DFT results

| formula | space group | system | experiment | theory | remark | result |
|---|---|---|---|---|---|---|
| Cd2MgS3 | I4/mmm | - | - | r²SCAN | - | calculated minimum direct band gap 2.086 eV |
| PtPd2Au | P4/mmm, tetragonal | under biaxial strain of +3% in the (001) plane | - | HSE | doubtful | energy relative to the unstrained structure 8.758 meV/atom |
| CrTe3 | P21/m | - | - | optB88-vdW | - | DOS within ~0.2 eV of E_F 0.461 states/eV per atom; DOS spin polarization near E_F 17.56 %; largest atomic spin magnetic moment 2.468 μ_B |
| ZrSnPtSe6 | P3m1, trigonal | under biaxial strain of +3% in the (0001) plane | - | LDA | - | DOS within ~0.2 eV of E_F 0.197 states/eV per atom; energy relative to the unstrained structure 17.38 meV/atom; average in-plane stress (tensile positive) 4.025 GPa |
| β-GaSe | P63/mmc | -0.5% uniaxial strain along [0001] | unstrained GaSe (P63/mmc): volume = 24.13 Å³/atom (diffraction) | rev-vdW-DF2 | - | V/N 24.9 A^3/atom |
| LaRhGa4Si2 | P4/mmm, tetragonal | constrained to the LaRhAl4Si2 lattice | - | r²SCAN | - | C33 144.8 GPa; C44 55.32 GPa; Voigt-Reuss-Hill Poisson ratio ν_VRH 0.352; aggregate compressional wave velocity V_P 4.733 km/s; polycrystalline shear wave velocity 2.264 km/s; Debye temperature from elastic constants 288.5 K |
| Mg2Y3 | P4/mmm, tetragonal | at 4.5 gigapascals | - | r²SCAN | doubtful | n(193 nm) 1.260 |
| L12 PdCu3 | Pm-3m, cubic | uniaxially strained by -1.5% along [110] | - | r²SCAN | doubtful: the k-mesh, or the interpolation on it, may be too coarse | DOS within ~0.2 eV of E_F 0.353 states/eV per atom; Fermi-surface average of v_F 7.356 10⁵ m/s |